Simulation summary

Zn6Ga2AlBN8 in #1 by DFT (PBEsol) => volume 13.2 Å³ per atom
ordered Si0.5Sn0.5 in #186 by DFT (r2SCAN) => volume 27.2 Å³ per atom
rock-salt HgTe in #225 by PET-OMat-S (machine-learned potential) => volume 29.1 Å³ per atom [measured: HgTe (F-43m): volume 33.70 Å³/atom (diffraction)]
P2Se3 in #12 by r2SCAN+D4 => volume 22.9 Å³ per atom
ordered Sn0.25Si0.25Ge0.5 in #115 by DFT (LDA) => volume 24.0 Å³ per atom
LaScTa2O8 in #82 by SevenNet-l3i5+D3(BJ) (machine-learned potential) => volume 12.5 Å³ per atom
L10 FeNi by MEAM (force field) => volume 11.5 Å³ per atom [measured: volume 11.49 Å³/atom (diffraction)]
geversite (PtSb2) by PET-MAD-S 1.6 (machine-learned potential) => volume 23.1 Å³ per atom [measured: volume 22.28 Å³/atom (diffraction)]
KRbAu2 in Fm-3m by PET-MAD-S 1.6 (machine-learned potential) => volume 31.8 Å³ per atom
1T-TaS2 by optB88-vdW => volume 19.4 Å³ per atom [measured: TaS2 (Fmm2): volume 35.06 Å³/atom (diffraction)]
ordered In0.1Ga0.5Al0.4Sb in #6 by PET-OMAD-S (machine-learned potential) => volume 29.4 Å³ per atom
ordered Si0.5Sn0.25Ge0.25 in #115 by DFT (r2SCAN) => volume 24.2 Å³ per atom
Na6AsPS4Se4 in P1 by PET-OMAD-S (machine-learned potential) => volume 22.6 Å³ per atom
WTiO4 in #119 by MACE-MPA-0 (machine-learned potential) (remark: doubtful: it relaxed to a cell whose proportions differ from the given one's by over 8%) => volume 12.7 Å³ per atom
ZnAl2 in #164 by DFT (PBEsol) => volume 15.6 Å³ per atom
In2ScGa3N6 in #8 by MACE-MPA-0 (machine-learned potential) => volume 13.6 Å³ per atom
BiSbSe3 in #160 by PBE+D3(BJ) => volume 27.2 Å³ per atom
BaCdSbF in #129 by DFT (r2SCAN) => volume 26.1 Å³ per atom [measured: volume 25.53 Å³/atom (200 K, diffraction)]
Ti3GeO8 in #44 by MACE-MPA-0 (machine-learned potential) => volume 12.0 Å³ per atom
half-Heusler TiNiSn in F-43m by DFT (PBEsol) => volume 16.8 Å³ per atom [measured: volume 17.47 Å³/atom (diffraction)]
ordered Mg0.25Cd0.5Zn0.25Te in #82 by PET-OMat-S (machine-learned potential) => volume 34.1 Å³ per atom
ordered Ge0.5Si0.5O2 in #47 by PBE+D3 => volume 8.9 Å³ per atom
fluorite CdF2 in Fm-3m by PET-MAD-S 1.6 (machine-learned potential) => volume 13.0 Å³ per atom [measured: volume 13.03 Å³/atom (diffraction)]
Bi2InSbS6 in #8 by PET-OMat-S+D3(BJ) (machine-learned potential) => volume 23.7 Å³ per atom